Simulation summary

## alpha-MoTe₂, ultrathin sheet, layer count 1
DFT-PBEsol results
calculated bandgap energy: 1.1 eV
experiment: MoTe2 (P63/mmc): optical gap = 1.1 eV (nanostructure, 1 layer, absorption spectrum)

## rutile GeO2 (P42/mnm), (100) surface, 20.1 Å film
HSE06@PBE results
VBM depth below vacuum: 9.6 eV

## ZrGeO₄ (Cmmm), (010) surface, 16.7 Å thick
HSE06@PBE results
calculated bandgap energy: 2.9 eV

## ZrTiC (R3m)
DFT-PBEsol results
enthalpy of formation: -0.7 eV per atom

## fcc Ir (Fm-3m), (001) surface, 9.6 Å film
DFT-PBEsol results
avg. NN distance r_NN: 2.647 Å
separation of the film's two opposite outermost atomic planes: 7.490 Å
closest atom–atom distance: 2.632 Å

## Al₂PSb (P4̄m2), neutral P-site vacancy, supercell of 32 atoms
DFT-PBEsol results
remark: doubtful
total spin moment per cell: 0.191 Bohr magnetons
largest atomic spin magnetic moment: 0.007 Bohr magnetons

## W₂MoN₃ (P6̄m2), (112̄0) surface, 7.1 Å thick
DFT-PBE results
work function: 4.3 eV

## Ge₂Si₃ (Cm)
DFT-PBE results
enthalpy of formation: 0.0 eV per atom

## L12 NiAu3 (Pm-3m), (111) surface, 6.8 Å film
DFT-PBEsol results
remark: doubtful
DOS near E_F (about ±0.2 eV): 0.724 states/eV per atom

## PbGeSSe (Pmn2₁), (100) surface, 6.1 Å thick
DFT-HSE06 results
calculated bandgap energy: 0.8 eV

## KF (Fm-3m), (110) surface, 15.0 Å film
HSE06@PBE results
electron affinity: 0.8 eV

## A-type Y₂O₃ (P3̄m1), (112̄0) surface, 7.3 Å thick
r²SCAN+D3(BJ)-ATM results
surface energy per unit area: 1.7 J/m2
experiment: Y2O3 (cubic, Ia-3): mean surface energy = 1.66 J/m² (surface enthalpy)

## BaSi (Cmcm), (001) surface, 10.2 Å film
PET-OMAD-S (machine-learned potential) results
surface energy per unit area: 0.5 J/m2

## wolframite-type ScTaO4 (P2/c), (001) surface, 10.3 Å film
DFT (LDA) results
remark: doubtful: it includes the strain energy of another functional's geometry
surface energy per unit area: 1.6 J/m2

## Ta3Ge5Si (C2), neutral Ta vacancy (next to 9 Ge and 1 Si), 27-atom cell
r²SCAN+D3(BJ) results
DOS near E_F (about ±0.4 eV): 0.313 states/eV per atom

## B1 YBi, (001) surface, 9.5 Å thick
WC results
DOS near E_F (about ±0.2 eV): 0.146 states/eV per atom